Calculated properties

We ran rev-vdW-DF2 on MoO3-II [P21/m] and found that its mean atomic volume is 12.8 Å^3/atom. As measured, MoO3 (Pnma) has a volume of 12.68 Å³/atom (293 K, diffraction).

We ran r²SCAN+D3(BJ) on CO2-III (+1.5% biaxial strain in the (010) plane) and found that its mean atomic volume is 14.2 Å^3/atom. Experimentally, unstrained CO2 (Pa-3) has a volume of 14.82 Å³/atom (150 K, diffraction).